Simulation summary

MnFeCo3Ni3 (space group Cmmm) by DFT (PBEsol) → magnetic moment per atom 1.36 μ_B/atom
CoPdNi4 (space group No. 12), +3% strain along [100], no Poisson relaxation by DFT (PBEsol) → magnetic moment per atom 0.78 μ_B/atom
BiVCl6 (space group No. 148), [0001] axis strained uniaxially by +2% by r2SCAN+SOC → magnetic moment per atom 0.25 μ_B/atom
Ni6FeCo5 (space group Immm) by DFT (PBEsol) → magnetic moment per atom 1.24 μ_B/atom
Mn3B4 (space group No. 71), (100)-plane biaxial strain: -2.4% by r2SCAN meta-GGA → magnetic moment per atom 0.92 μ_B/atom
Mn3FeB3C (space group No. 6), (001)-plane biaxial strain: +0.8% by HISS → magnetic moment per atom 1.39 μ_B/atom
Fe9Al2Pt (space group P-3m1) by HISS → magnetic moment per atom 2.22 μ_B/atom
Fe3Sn2Ge (space group No. 191), parallel spin alignment by DFT (PBEsol) (remark: doubtful) → magnetic moment per atom 0.76 μ_B/atom
CoPd3 (space group No. 194) by AM05+SOC → magnetic moment per atom 0.78 μ_B/atom; vs observed: CoPd3 (alloy, Fm-3m): saturation moment per atom 0.85 μB (magnetic induction)
LaNiO6Br (space group No. 149) by mBEEF (remark: not the ground state) → magnetic moment per atom 0.22 μ_B/atom
MgRh4CoGa2 (space group No. 123) by DFT-LDA → magnetic moment per atom 0.38 μ_B/atom
PtNi8 (space group I4/mmm) by GAM → magnetic moment per atom 0.65 μ_B/atom
HfVS4 (space group No. 12) by rev-vdW-DF2 → magnetic moment per atom 0.17 μ_B/atom
HfMnCoPt (space group No. 47) by r2SCAN-L → magnetic moment per atom 0.96 μ_B/atom
CaFeOSe (space group No. 4) by WC → magnetic moment per atom 0.00 μ_B/atom
MnPtCu2 (space group No. 123), at a pressure of 2.5 GPa by r2SCAN meta-GGA → magnetic moment per atom 1.17 μ_B/atom
VNb2Pt2S10 (space group P-3m1) by HSE06+D3(BJ) → magnetic moment per atom 0.07 μ_B/atom
C8H32B6CrO2 (space group No. 14) by r2SCAN+SOC (remark: not the ground state; doubtful: the run may have ended in a false, metastable or unconverged electronic or spin state) → magnetic moment per atom 0.04 μ_B/atom
CsUTiTe5 (space group No. 51) by DFT (PBEsol) → magnetic moment per atom 0.23 μ_B/atom
AgMnZnAsTe4 (space group No. 82) by r2SCAN meta-GGA → magnetic moment per atom 0.62 μ_B/atom
CrPtF6 (space group P-1), spins alternating (010) planes by HISS → magnetic moment per atom 0.00 μ_B/atom
LiRuO3 (space group No. 14) by r2SCAN meta-GGA (remark: doubtful) → magnetic moment per atom 0.20 μ_B/atom
CoPd (space group Pmma), -1.5% biaxial strain in the (001) plane by vdW-DF → magnetic moment per atom 1.10 μ_B/atom; vs observed: unstrained CoPd (phase not stated): saturation moment per atom 1.16 μB
MgAu2CoC (space group P4/mmm) by rev-vdW-DF2 → magnetic moment per atom 0.17 μ_B/atom
MnMoIr6 (space group No. 187), magnetic ordering: 120° spiral by DFT-LDA → magnetic moment per atom 0.00 μ_B/atom
CrMn3Te8 (space group R-3m) by BEEF-vdW → magnetic moment per atom 0.95 μ_B/atom
TiNbCo3Al3 (space group No. 25), at the lattice parameters of TiNbRu3Al3 by r2SCAN meta-GGA → magnetic moment per atom 0.62 μ_B/atom
LaMnTiSn2 (space group No. 119) by DFT-LDA (remark: doubtful) → magnetic moment per atom 0.34 μ_B/atom
TaCo2 (space group No. 227) by r2SCAN meta-GGA → magnetic moment per atom 1.04 μ_B/atom
Co2In (space group No. 12) by DFT (PBEsol) → magnetic moment per atom 0.94 μ_B/atom
URhAl (space group No. 189), [0001] axis strained uniaxially by +0.75% by DFT (PBEsol) → magnetic moment per atom 0.60 μ_B/atom; vs observed: unstrained URhAl (P-62m): saturation moment per atom 0.35 μB (single crystal, 2 K, SQUID magnetometry)
La2NiVO6 (space group No. 148), at a pressure of 1.5 GPa by DFT (PBEsol) → magnetic moment per atom 0.10 μ_B/atom